## palladium monosilicide (PdSi) [P2_13, cubic], (001) face, t_film = 4.9 Å
DFT-PBEsol results
E_vac − EF: 4.79 eV

## strontium manganese oxide Sr2MnO4, film, in (001) orientation,, ~12 Å thick, outermost Sr replaced by Pb
DFT-PBE results
E_vac − EF: 4.10 eV

## iron cobalt boride FeCoB2 [Pmn2_1, orthorhombic], (100) face, t_film = 6.0 Å
DFT-PBEsol results
E_vac − EF: 5.15 eV

## ordered Mg0.5Zn0.5O(010) surface [Cmmm, orthorhombic], t_film = 11.8 Å
DFT-PBE results
E_vac − EF: 5.06 eV

## intermetallic MnCoPtNi(110) surface [Pmm2, orthorhombic], t_film = 4.3 Å
DFT-PBEsol results
E_vac − EF: 5.02 eV

## ScNbSe2Te2 [Pmn2_1, orthorhombic], atomically thin sheet, thickness 1 layer
PBE+D3(BJ) results
E_vac − EF: 5.03 eV

## rutile vanadium dioxide(001) surface [P4_2/mnm, tetragonal], t_film = 4.1 Å
DFT (LDA) results
E_vac − EF: 4.87 eV
measured: VO2 (P21/c): work function = 4.81 eV

## PdAgCuIn [P3m1], (11-20) surface, 6.1 Å film
PW91 results
E_vac − EF: 4.03 eV

## intermetallic Cu3Sn, film, in (0001) orientation,, thickness: approx. 8 Å
DFT-PBEsol results
E_vac − EF: 4.54 eV

## titanium (Ti) [P6/mmm, hexagonal], (11-20) face, t_film = 6.8 Å
DFT-PBEsol results
E_vac − EF: 4.46 eV
measured: Ti (P63/mmc): work function = 4.33 eV

## delta′-niobium nitride(10-10) surface, t_film = 10.3 Å
DFT-PBEsol results
E_vac − EF: 3.15 eV
measured: NbN (phase not stated): work function = 3.92 eV

## LiFeP [P4/nmm], (100) surface, 5.5 Å film
DFT-r2SCAN results
remark: doubtful
E_vac − EF: 4.38 eV

## strontium hafnium selenide SrHfSe6, atomically thin sheet
rVV10 results
remark: doubtful
E_vac − EF: 5.61 eV

## rock-salt ZrN [Fm-3m], (001) surface, 11.5 Å film
DFT-PBE results
E_vac − EF: 2.29 eV
measured: ZrN (Fm-3m): work function = 3.9 eV

## silicon carbide (SiC) [P6_3/mmc, hexagonal], (10-10) face, t_film = 9.9 Å
DFT-PBEsol results
E_vac − EF: 6.06 eV
measured: SiC (phase not stated): work function = 3.5 eV (apparent (Richardson) work function, thermionic emission)

## intermetallic TiWAl4(010) surface [Amm2, orthorhombic], t_film = 9.6 Å
DFT (LDA) results
E_vac − EF: 4.51 eV

## intermetallic Ir2Ni, film, in (0001) orientation,, parent-cubic {111} orientation, thickness of about 13 Å, with replacement of the outermost iridium by ruthenium
RPBE results
remark: doubtful
E_vac − EF: 5.07 eV

## ordered W0.5Mo0.5Si2(110) surface [Cmme, orthorhombic], t_film = 3.9 Å
rev-vdW-DF2 results
E_vac − EF: 5.05 eV

## B2 cobalt aluminide(110) surface, t_film = 10.0 Å
DFT-PBE results
E_vac − EF: 4.68 eV

## Si5CGe4(11-20) surface [R3m, rhombohedral], t_film = 5.6 Å
DFT-PBEsol results
E_vac − EF: 4.70 eV

## tantalum tin selenide TaSnSe4 [P2/m, monoclinic], atomically thin sheet, thickness 1 layer
rev-vdW-DF2 results
E_vac − EF: 5.52 eV

## PdTa2S3Se3 [Cm], sheet, 2 layers
vdW-DF2 results
remark: doubtful
E_vac − EF: 5.70 eV

## hafnium cobalt nickel silicide Hf2CoNi3Si4 [Cm, monoclinic], (010) face, t_film = 5.6 Å
DFT-PBEsol results
remark: doubtful: the cell's symmetry or starting geometry may have kept it from a lower structure
E_vac − EF: 4.66 eV

## NbWMo2 [Cmm2], (010) surface, 6.8 Å film
DFT-r2SCAN results
E_vac − EF: 4.75 eV